DFT results

Crystal, Symmetry, Case, Functional, Result, experiment
Sc2O, P42/mnm, -, r2SCAN meta-GGA, bulk modulus B 120 GPa, -
RbAu, Fm-3m, -, "r²SCAN with independent particles and HSE06's gap, at 589 nm", optical birefringence at λ = 589 nm (provided ħω is below the direct bandgap) 0.000; refractive index n at 589 nm (below the direct band gap) 2.36, -
Ti6Si2C, P-62m, -, r2SCAN meta-GGA, total magnetic moment per atom 0.0 μB per atom, -
AlSnSbO6, P312, -, TASK, computed band gap E_g 3.3 eV, -
gamma-WO3, -, -, HSE06 hybrid DFT, computed E_g^dir 2.93 eV, "smallest direct gap 3.5 eV (direct optical gap, photoelectrochemical)"
AlF3, Cmcm, -, r2SCAN meta-GGA, maximum directional lattice thermal conductivity at 300 K from the Boltzmann transport equation with r2SCAN 13.40 W/m·K, -
CsIn3Sb2Te2, I-4m2, -, r²SCAN+rVV10, enthalpy of formation -0.5 eV/atom, -
Tl3In3Se2S4, C2/m, (001) surface, r2SCAN meta-GGA, VBM depth below vacuum 4.4 eV, -
WOCl4, I4, -, the Bethe-Salpeter equation for an X-ray absorption spectrum (on r²SCAN's bands), BSE absorption cross-section at the first O K-edge peak 4.22 Mb, -
Y7ScO12(0001), R-3, -, r2SCAN meta-GGA, VBM depth below vacuum 4.9 eV, -
KNbS2(0001), P63/mmc, -, r2SCAN meta-GGA, specific surface energy 0.6 J/m2, -
cinnabar HgTe, P3121, -, r2SCAN meta-GGA, G-modulus 10 GPa; elastic modulus 23 GPa, "HgTe (F-43m): shear modulus 14.7 GPa, Young's modulus 39.4 GPa (290 K, Hill average from single-crystal stiffnesses)"
CdInSeI, R3m, -, r²SCAN+rVV10, mean atomic volume 33 Å3/atom, -
LaZrN2, Fd-3m, -, r2SCAN meta-GGA, "photon-energy span of the optically clear window above the lowest-lying plasmon mode 0.21 eV; width of the energy window where the principal components of Re ε differ in sign 0.00 eV; CIE 1976 a,b chroma 48; color coordinate L* 43; a* (redness/greenness) 46; yellowness (b*) -11", -
Cu3In7, Im-3m, -, r2SCAN meta-GGA, enthalpy of formation 0.0 eV/atom, -
MoAl2As2S2, R3m, -, r2SCAN meta-GGA, mean atomic volume 21 Å3/atom, -